DFT results

Within r2SCAN+rVV10, CsLiCl₂ [C2/c, no. 15] is found to have a V/N of 28.9 A^3/atom.
Within r2SCAN, Pr₂Ti₂O₅S₂ [I4/mmm, no. 139] is found to have a V/N of 15.9 A^3/atom.
Within r2SCAN, SrGeO₃ [C2/c, no. 15] is found to have a V/N of 15.1 A^3/atom. In the lab, SrGeO3 (P-1) shows a volume of 15.06 Å³/atom (diffraction).
Ho₂Mo₂C₃ [C2/m, no. 12] was studied in r2SCAN, where its V/N equals 14.6 A^3/atom. Experimentally, it has a volume of 14.50 Å³/atom (diffraction).
Within r2SCAN, La₂Zr₂O₅Se₂ [I4/mmm, no. 139] is found to have a V/N of 18.8 A^3/atom.
Within r2SCAN+rVV10, Ag₃NbSe₂S₂ [Cmm2, no. 35] is found to have a V/N of 27.7 A^3/atom.
Within r2SCAN, K2ZnGe2O6 [C2221] is found to have a V/N of 15.4 A^3/atom.
LiScPtGe [F-43m] was studied in r2SCAN, where its V/N equals 15.3 A^3/atom.